DFT results

crystal; space group; theory; result; observed
tetragonal SrTiN₂; P4/nmm, #129; DFT-HSE06; computed minimum vertical gap between the valence and conduction bands 1.94 eV; band gap = 1.63 eV (polycrystal, optical absorption edge)
monoclinic NaCa₂AgSb₂; P2₁/m, #11; DFT-HSE06; computed electronic band gap 1.01 eV; -
tetragonal Na₅As₂H; I4₁md, #109; DFT-r2SCAN; ΔEf -0.47 eV/atom; -
orthorhombic TlF; Pbcm; optB86b-vdW; V/N 21.5 Å3/atom; volume = 21.68 Å³/atom (diffraction)
Li2SnO2; C2/c; r²SCAN+rVV10; "ρ 4.55 g/cm3; energy relative to competing phases 53 meV/atom; cohesion energy 4.31 eV/atom"; -
BaSn4; P6/mmm; DFT-r2SCAN; "energy width of the hyperbolic regime 0.00 eV; chroma C* 1; lightness index L* 86; colour coordinate a* 0.00; color coordinate b* 1; minimum ħω_p over polarizations 1.90 eV"; -
cubic LaIrB; P2₁3, #198; DFT-r2SCAN; V/N 18.0 Å3/atom; -
MgTa3H4; C2/m; DFT-r2SCAN; magnetization M 0.00 μB/atom; -